DFT results

Task: estimate the LDA result for VMoS₃Te in P3m1 (+2.4% biaxial strain in the (0001) plane).
Answer: largest spin moment on one atom 0.305 μB

Q: What does r2SCAN give for MnCoAs in P4/nmm?
A: The largest spin moment on one atom is 3.368 μB.

Q: What does r2SCAN+rVV10 give for Cr₂OSeI₂ in Pmm2?
A: The largest spin moment on one atom is 3.192 μB.

Q: What does PBE give for PtNi2TeO6 in R3 (-0.8% uniaxial strain along [11-20])?
A: The largest spin moment on one atom is 1.545 μB, the energy relative to the unstrained cell is 0.296 meV/atom and the uniaxial stress, positive in tension is -0.933 GPa.

Q: What does PBE give for tetragonal strontium nickel tungstate (remark: not the ground state)?
A: The largest spin moment on one atom is 1.583 μB.
Experiment gives it an ordered moment of 1.9 μB (for Ni, give or take 0.2, at 1.5 K, by neutron diffraction, on a powder).

Q: What does AM05 give for FeSc₅N₆ in P3̄m1?
A: The largest spin moment on one atom is 0.942 μB.

Task: estimate the r2SCAN result for TiCo₂Ca₃O₈ in P2₁.
Answer: largest spin moment on one atom 3.010 μB

Task: estimate the rev-vdW-DF2 result for MnSnCl6 in R3.
Answer: largest spin moment on one atom 4.395 μB